Q: What does GGA-PBE give for siderite (FeCO3)?
A: The volume is 9.9 Å3/atom.
In the lab, it shows a volume of 9.75 Å³/atom (diffraction).

Q: What does HSE give for AlTaO4 [F-43m]?
A: The volume is 23.5 Å3/atom.
In the lab, AlTaO4 (C2/m) shows a volume of 11.73 Å³/atom (diffraction).

Task: estimate the r²SCAN+D4 result for P3BrCl14 [I4/m].
Answer: volume 25.7 Å3/atom

Task: estimate the GGA-PBE result for NiB3P5 [Pmma].
Answer: volume 12.6 Å3/atom

Task: estimate the r²SCAN result for NaLiMgSn [F-43m].
Answer: volume 21.5 Å3/atom

Task: estimate the r²SCAN result for CdIrF6 [R-3].
Answer: volume 14.0 Å3/atom

Q: What does r²SCAN give for Pa2NiP2 [P6_3/mmc]?
A: The volume is 18.8 Å3/atom.

Q: What does HSE06+D3 give for LaBiOSe2 [P4/nmm]?
A: The volume is 23.9 Å3/atom.

Task: estimate the GGA-PBE result for Mo2C [P-3m1].
Answer: volume 12.6 Å3/atom

Q: What does r²SCAN+rVV10 give for NaBe4P3 [P4/mmm]?
A: The volume is 14.6 Å3/atom.

Q: What does r²SCAN give for NaMoS2 [F-43m]?
A: The volume is 16.8 Å3/atom.

Q: What does r²SCAN give for NaPbLaO4 [Pmc21]?
A: The volume is 14.8 Å3/atom.